Calculated properties

* Nb [I4/mmm, tetragonal]: DFT-LDA mean atomic volume 17.4 Å³ per atom [expt.: Nb (Im-3m): volume 18.07 Å³/atom (diffraction)]
* zinc-blende GaSb: RPBE+D3 mean atomic volume 29.5 Å³ per atom
* KCsBrI [P4mm, tetragonal], (100)-plane biaxial strain: -2%: PET-OMAD-S (machine-learned potential) mean atomic volume 45.1 Å³ per atom
* CdHf [P4/nmm, tetragonal]: DFT (PBE) mean atomic volume 21.8 Å³ per atom
* TaNbCSi [R3m, rhombohedral]: SevenNet-l3i5 (machine-learned potential) mean atomic volume 14.1 Å³ per atom
* ZrSnSe4 [C2/m], -1% uniaxial strain along [001]: DFT-LDA mean atomic volume 24.1 Å³ per atom
* AlBP$_2$ [C2/m, monoclinic]: rev-vdW-DF2 mean atomic volume 15.8 Å³ per atom
* W$_3$Mo [Fm-3m, cubic], (001)-plane biaxial strain: +1%: DFT (PBEsol) mean atomic volume 15.8 Å³ per atom
* Zn$_6$S$_2$Se$_3$Te [P3m1, trigonal]: Stillinger-Weber (force field) mean atomic volume 23.0 Å³ per atom
* Co$_7$Zr$_4$Ge$_6$ [Im-3m, cubic], +0.5% [001] uniaxial strain: r2SCAN meta-GGA mean atomic volume 14.1 Å³ per atom
* B1 YN: SevenNet-l3i5 (machine-learned potential) mean atomic volume 14.9 Å³ per atom [expt.: volume 14.65 Å³/atom (diffraction)]
* YInAlN3 [P-3m1], P-3m1 order with 33% unlike pairs: DFT (PBE) mean atomic volume 12.1 Å³ per atom
* brookite (TiO$_2$): DFT-LDA mean atomic volume 10.4 Å³ per atom [expt.: volume 10.72 Å³/atom (diffraction)]
* RhPtGa2 [P4/mmm]: SevenNet-l3i5 (machine-learned potential) mean atomic volume 14.8 Å³ per atom
* GeSi$_3$ [Pmn2$_1$, orthorhombic], (010)-plane biaxial strain: -1.5%: SevenNet-l3i5 (machine-learned potential) mean atomic volume 20.8 Å³ per atom
* SnTiBa$_2$O$_6$ [P4/mmm, tetragonal], (001)-plane biaxial strain: +1.2%: rigid-ion Morse (force field) mean atomic volume 13.6 Å³ per atom
* GaInAsSb [I-4m2, tetragonal]: DFT (PBE) mean atomic volume 29.8 Å³ per atom
* InB$_4$Sb$_5$ [R3m, rhombohedral]: MACE-MPA-0 (machine-learned potential) mean atomic volume 21.2 Å³ per atom
* FeSnGe [Ima2, orthorhombic], alternating spin-up and spin-down (001) planes: DFT (PBE) mean atomic volume 16.8 Å³ per atom
* SrAl2Si2 [P-3m1], +1% uniaxial strain along [0001]: DFT (PBEsol) mean atomic volume 22.3 Å³ per atom
* ZnCdMg$_2$O$_4$ [Cm, monoclinic]: DFT (PBEsol) mean atomic volume 10.5 Å³ per atom
* PdPtGeSi [Pm], -4.5% biaxial strain in the (100) plane: PET-MAD-S 1.6 (machine-learned potential) mean atomic volume 15.0 Å³ per atom
* tetragonal BaFe2As2 [I4/mmm]: PET-OMat-S (machine-learned potential) mean atomic volume 20.1 Å³ per atom [expt.: volume 20.43 Å³/atom (293 K, diffraction)]
* MoMnP$_2$ [P-6m2, hexagonal], 3 GPa: r2SCAN meta-GGA mean atomic volume 13.6 Å³ per atom